First-principles data

Compound, Symmetry, System, Method, Remark, Result, measured
Ag1 Al3 Ba2 Cd4, "P-4m2, No. 115", -, MACE-MPA-0 (machine-learned potential), -, formation energy -0.2 eV/atom, -
Ag3 Co4, "I4/mmm, No. 139", -, PBEsol+DMFT, -, largest lasting moment of a d shell in the paramagnet 1.118 μB; largest instantaneous moment of a d shell 1.699 μB; mass enhancement of the quasiparticles 3.480, -
Br6 Ni2 Zn1, "P-31m, No. 162", -, r²SCAN+rVV10, doubtful, electron effective mass 1.71 m_e, -
In1 Lu1 Sc2 Se8 Tl4, "C2/m, No. 12", P = 0.5 GPa, r²SCAN, -, volume 27 Å³/atom, -
Ni4 Pd3 Pt1, "I4/mmm, No. 139", -, TM, -, density of states within about 0.2 eV of the Fermi level 1.310 states/eV per atom; spin polarisation near the Fermi level -72.28 %; largest spin moment on one atom 0.803 μB, -
Li2CaZrAs4, P4mm, +0.75% biaxial strain in the (110) plane, r²SCAN, -, volume 19 Å³/atom, -
Pd5 Ru1, "C2/m, No. 12", +1.6% uniaxial deformation along [100], r²SCAN, -, volume 15 Å³/atom, -
As1 F1 O1, "Pnma, No. 62", -, HSE06+D3(BJ), -, computed band gap 5.4 eV, -
Bi1 Li3 O4, "P2/c, No. 13", -, GGA-PBEsol, -, formation energy -1.6 eV/atom, -
Pt1 V1, "P4/nmm, No. 129", -, HSE06, doubtful: it includes the strain energy of another functional's geometry, formation energy -0.5 eV/atom, -
Hf1 In1 Pd2, "P4/mmm, No. 123", -, r²SCAN+SOC, -, density of states within about 0.2 eV of the Fermi level 0.461 states/eV per atom; mean Fermi velocity 4.352 10⁵ m/s, -
Co1 Cu3 Pt2, "Pmmm, No. 47", -, HSE12s, -, magnetic moment 0.5 μB/atom, -
Co2 La2 Sn1, "R-3m, No. 166", -, GGA-PBEsol, -, formation energy -0.2 eV/atom, -
C1 La1 Mn2 Si2, "P4/mmm, No. 123", NM calculation, r²SCAN, -, density of states within about 0.4 eV of the Fermi level 0.678 states/eV per atom, -
orthorhombic germanium monosulfide, "Pnma, No. 62", -, r²SCAN+rVV10, doubtful, extinction coefficient at 589 nm 0.367, -
Ni6InO8, Fm-3m, -, MACE-MPA-0 (machine-learned potential), -, bulk modulus 86 GPa, -
YFeGa5, P4/mmm, -, PET-OMat-S (machine-learned potential), -, shear modulus (Hill average) 53.63 GPa; Young's modulus (Hill average) 132.6 GPa; elastic constant C11 153.0 GPa; elastic constant C12 32.35 GPa; elastic constant C13 53.45 GPa; elastic constant C33 174.7 GPa, -
Mn1 Ni4 Pt1, "C2/m, No. 12", -, MACE-MPA-0 (machine-learned potential), -, volume 12 Å³/atom, -
BaSrSbBr, R3m, -, rev-vdW-DF2, -, formation energy -1.6 eV/atom, -
Ca1 Cl3 Li1, "Cmc2_1, No. 36", applied [001]–[010] shear of +2.25%, rev-vdW-DF2, -, computed band gap 5.3 eV, -
Ag1 Bi1 Ca1, "P6_3mc, No. 186", P = 6 GPa, LDA+SOC, -, volume 23 Å³/atom, -
Ga6 S3 Se2 Te1, "P3m1, No. 156", -, r²SCAN+D4, -, formation energy -0.7 eV/atom, -
C24H28N2O4, C2/c, at 1 GPa, r²SCAN+D3(BJ), -, volume 8 Å³/atom, "C24H28N2O4 (C2/c) at ambient pressure: volume 9.47 Å³/atom (173 K, diffraction)"
ordered CdSiP0.5As1.5, "P1, No. 1", "P1-type order, 58% pairs of dissimilar atoms", GGA-PBEsol, -, density of states within about 0.4 eV of the Fermi level 0.174 states/eV per atom; energy relative to the C2 order 96.14 meV/atom, -